We ran HSE12 on Ba5In (P4/mmm) and found that its elastic constant C33 is 14.65 GPa, its elastic constant C44 is 8.35 GPa, its Poisson's ratio (Hill) is 0.210, its longitudinal sound velocity vl (polycrystalline) is 2.330 km/s, its isotropic aggregate VS is 1.411 km/s and its Debye temperature from elastic constants is 119.4 K. When InGa4As3Sb2 (R3m) is calculated with SevenNet-l3i5 (machine-learned potential), the atomic volume is 27.1 A^3/atom. When Cd3Hg2S4Te (Imm2) is calculated with r2SCAN meta-GGA, the atomic volume is 27.4 A^3/atom. We ran B3PW91 on CaY2SnO6 (R3) (under biaxial strain of +1.5% in the (10-10) plane) and found that its calculated direct band gap is 5.651 eV. When B19 MoRh ([100]–[001] shear strain: +1.5%) is calculated with optB88-vdW, the N(E) within ~0.2 eV of EF is 0.820 states/eV per atom, the avg. Fermi velocity vF is 4.852 10⁵ m/s, the energy relative to the unstrained structure is 1.065 meV/atom and the σ_shear is 1.632 GPa. When V3MoSi2 (Fmm2) (lattice fixed to that of Ta3MoSi2) is calculated with r2SCAN+SOC, the N(E) within ~0.2 eV of EF is 1.060 states/eV per atom. When CdIn2SiP4 (I-42m) is calculated with r2SCAN meta-GGA, the atomic volume is 23.5 A^3/atom. We ran r2SCAN meta-GGA on ZrNiCuAl (F-43m) and found that its E_form is -0.52 eV atom⁻¹. We ran DFT (PBEsol) on TaNiGe2 (P4/mmm) (remark: doubtful: the cell is unstable against strain in DFT) and found that its elastic constant C11 is 67.31 GPa, its elastic constant C12 is 273.7 GPa, its elastic constant C13 is 162.1 GPa, its elastic constant C33 is 205.1 GPa and its elastic constant C44 is 31.38 GPa. We ran DFT-LDA on Ba2CuAuO4 (P4/mmm) (under biaxial strain of -3% in the (100) plane) and found that its magnetization M is 0.00 Bohr magnetons per atom. We ran DFT (PBEsol) on NaTl3Br4 (Cmmm) (+3% uniaxial strain parallel to [010]) and found that its lowest zone-center optical phonon frequency (negative if imaginary) is 21.56 cm^-1, its direction-averaged optical dielectric constant is 4.676 and its n∞ (orientational average) is 2.163. When delafossite copper(I) gallium oxide is calculated with DFT (PBEsol), the structural energy difference relative to the P63/mmc form is -0.08 meV/atom. We ran DFT (PBEsol) on diamond cubic Si (Fd-3m) (remark: without LO-TO splitting) and found that its highest phonon wavenumber at q = 0 (without LO–TO splitting) is 508 cm^-1. As measured, it has a highest zone-centre phonon of 520 cm⁻¹ (diamond cubic, single crystal, micro-Raman). We ran mTASK on MgHgCdS3 (Imm2) and found that its calculated direct band gap is 2.455 eV. We ran DFT (PBEsol) on NaLiSeO4 (F-43m) and found that its atomic volume is 18.5 A^3/atom. We ran AM05 on CuInSiSe4 (I-4) and found that its electron effective mass m* is 0.16 m0. We ran r2SCAN meta-GGA on LaScS3 (Cmcm) and found that its total (electronic + ionic) dielectric constant is 20.6. We ran PBEsol+DMFT on CaRh2GaSi (I4mm) and found that its maximum long-time d-shell magnetic moment in the paramagnetic phase is 0.011 μ_B, its largest instantaneous d-electron local moment is 1.136 μ_B and its mass enhancement factor is 1.042. When Hf2Nb2Zn (I4/mmm) is calculated with HSE06 hybrid DFT, the E_form is -0.08 eV atom⁻¹. When HfAu4 (I4/m) (-0.5% uniaxial strain parallel to [001]) is calculated with PET-OMat-S (machine-learned potential), the atomic volume is 18.1 A^3/atom. We ran PET-OMAD-S (machine-learned potential) on NbIr (P4/mmm) (under biaxial strain of -0.8% in the (110) plane) and found that its atomic volume is 15.5 A^3/atom. As measured, unstrained NbIr (P4/mmm) has a volume of 15.65 Å³/atom (diffraction). When Ba2RuInO6 (Fm-3m) is calculated with MACE-MPA-0 (machine-learned potential) (remark: not the ground state; without LO-TO splitting), the highest phonon wavenumber at q = 0 (without LO–TO splitting) is 702 cm^-1. We ran optB88-vdW on Zr2V3Ir (R-3m) and found that its E_form is -0.45 eV atom⁻¹. When Sc2InAlN4 (Pm) is calculated with DFT (PBEsol), the calculated VBM–CBM gap is 1.82 eV.